First-principles data

| compound | symmetry | case | functional | remark | average volume per atom [Å³/atom] | experiment |
|---|---|---|---|---|---|---|
| Be3MgSeTe3 | No. 160 | -1.6% uniaxial strain along [0001] | HSE | - | 23.2 | - |
| InAlP2 | P-4m2 | +3% biaxial strain in the (001) plane | WC | - | 23.7 | - |
| LiH2I | No. 11 | - | HSE06+D3 | doubtful | 19.4 | - |
| MgCd3Se4 | No. 12 | - | OFR2 | - | 21.9 | - |
| Al2B3N5 | No. 119 | +2% biaxial strain in the (100) plane | GGA-PBEsol | - | 7.8 | - |
| ScAlN2 | No. 141 | - | GGA-PBEsol | - | 9.9 | - |
| ZrSe2 (zirconium diselenide) | No. 166 | at 4 GPa | DFT-LDA | - | 22.8 | - |
| Ag3VTe4 | No. 215 | - | GGA-PBEsol | - | 30.9 | - |
| Au3Al | P4/mmm | - | GGA-PBEsol | - | 16.5 | - |
| KLaO2 | No. 194 | - | r2SCAN+D4 | - | 18.5 | KLaO2 (R-3m): volume = 18.49 Å³/atom (diffraction) |
| CsGaAsH | No. 156 | - | r²SCAN | - | 24.6 | - |
| Ta2PtPd | No. 65 | +1% biaxial strain in the (001) plane | PET-OMat-S (machine-learned potential) | - | 16.6 | - |
| NiSi2 | Fm-3m | +1.2% biaxial strain in the (111) plane | GGA-PBEsol | - | 13.2 | unstrained NiSi2 (Fm-3m): volume = 13.17 Å³/atom (diffraction) |
| Rb2HgTe | No. 225 | - | GGA-PBEsol | - | 37.9 | - |
| Pb3Sn3SeS5 | No. 8 | +1.5% biaxial strain in the (100) plane | MACE-MPA-0 (machine-learned potential) | - | 28.4 | - |
| InAl3N2As2 | P3m1 | - | HSE12 | - | 17.2 | - |